Simulation summary

optB86b-vdW gives orthorhombic CdZn2O3 [Imm2, no. 44] ((001) biaxial strain, ε = +0.75%) a calculated smallest direct gap of 0.165 eV.
HSE06@PBE predicts that trigonal SnSi5C6 [P3m1, no. 156] (uniaxial [0001] strain of +2%) has a calculated smallest direct gap of 3.113 eV.
PBEsol predicts that tetragonal Pb2ZrNbO6 [I4mm, no. 107] has a formation energy of -2.31 eV/atom.
r²SCAN predicts that tetragonal MnFeNi2 [P4/mmm, no. 123] (remark: not the ground state) has a magnetic moment of 1.95 μB/atom.
PBEsol gives w-BN [P63mc, no. 186] (uniaxial [11-20] strain of +3%) a lattice constant a of 2.554 Å, a lattice constant c of 4.199 Å, a density of 3.419 g/cm³, a mean distance to the nearest neighbour of 1.559 Å, a shortest distance from B to its first shell of neighbours of 1.559 Å and a longest distance from B to its first shell of neighbours of 1.586 Å. Experimentally, unstrained BN (wurtzite, P63mc) has a = 2.55 Å (300 K) and a density of 3.48 g/cm³ (300 K).
LDA predicts that a two-dimensional crystal of TiMoS4 has a density of states within about 0.2 eV of the Fermi level of 0.548 states/eV per atom.
MACE-MPA-0 (machine-learned potential) gives rutile TaO2 [P42/mnm] a volume of 12.0 Å³/atom. In experiments on TaO2 (I41/a), the volume is 11.31 Å³/atom (diffraction).
LDA gives orthorhombic Au3Cu3Sb2 [Pmm2, no. 25] (remark: doubtful) a lattice constant b of 5.545 Å.
LDA predicts that rhombohedral SrPbSe2 [R-3m, no. 166] (in the unit cell of CaPbSe2) has a calculated band gap of 1.44 eV.
PBEsol gives trigonal Nb6CN2 [P-31m, no. 162] (P-31m configuration, 67% heteroatomic pairs) a calculated band gap of 0.00 eV.
SCAN gives Ti2NbVS8 [Pmmm] a calculated band gap of 0.00 eV.
PBE gives monoclinic InCrV2O8 [C2/m, no. 12] ((001) biaxial strain, ε = -3%) a largest spin moment on one atom of 2.828 μB.
PBE predicts that ScCoNiSi3 [I4/mmm] has a largest spin moment on one atom of 0.000 μB.
SevenNet-0 (machine-learned potential) predicts that Ga-I ((001) biaxial strain, ε = -3.6%) (remark: doubtful: it relaxed to a cell whose proportions differ from the given one's by over 8%) has a volume of 20.0 Å³/atom. Measurements on unstrained Ga (Cmce) find a volume of 19.59 Å³/atom (diffraction).
PBE predicts that tetragonal AlInSb2 [P-4m2, no. 115] (uniaxial [001] strain of +0.75%) has a calculated smallest direct gap of 0.685 eV.
PBE+D3(BJ) predicts that monoclinic HfTiI8 [P2, no. 3] (uniaxial [010] strain of -1%) has a longest distance from I to its first shell of neighbours of 2.981 Å and a mean transverse strain of 0.204 %.
r²SCAN predicts that omega-phase Ti has a density of states within about 0.2 eV of the Fermi level of 0.799 states/eV per atom.
PBEsol predicts that tetragonal CuLaScO4 [I4mm, no. 107] has a density of 6.186 g/cm³, a mean distance to the nearest neighbour of 1.976 Å, a lattice constant a of 3.705 Å, a lattice constant c of 12.18 Å and a mean distance from the Cu site to its 5 nearest neighbours of 1.907 Å.
r²SCAN predicts that trigonal WNbS2Se2 [P3m1, no. 156] has a density of states within about 0.2 eV of the Fermi level of 0.451 states/eV per atom.
GFN1-xTB (tight binding) gives tetragonal Al3P2As [I-4m2, no. 119] (remark: without LO-TO splitting) a highest zone-center phonon of 406 cm-1.
PBEsol gives rhombohedral GeSi13 [R3m, no. 160] ((0001) biaxial strain, ε = +1.2%) a strain normal to the (0001) plane of -0.528 %.
r²SCAN gives orthorhombic HfZrTi2O8 [Cmm2, no. 35] (uniaxial [100] strain of +1%) a lattice constant a of 6.741 Å, a lattice constant b of 6.693 Å, a lattice constant c of 6.184 Å, a density of 5.875 g/cm³, a mean distance to the nearest neighbour of 1.977 Å and a shortest distance from Zr to its first shell of neighbours of 2.082 Å.
PBEsol predicts that trigonal CuSbSe2 [P3m1, no. 156] has a lattice constant a of 3.977 Å, a lattice constant c of 7.311 Å, a density of 5.692 g/cm³ and a mean distance to the nearest neighbour of 2.469 Å.
LDA gives rock-salt GaN [Fm-3m] (-4.5% biaxial strain in the (001) plane, other dimensions held) (remark: without LO-TO splitting) a highest zone-center phonon of 440 cm-1. In experiments on unstrained GaN (F-43m), the highest zone-centre phonon is 552 cm⁻¹.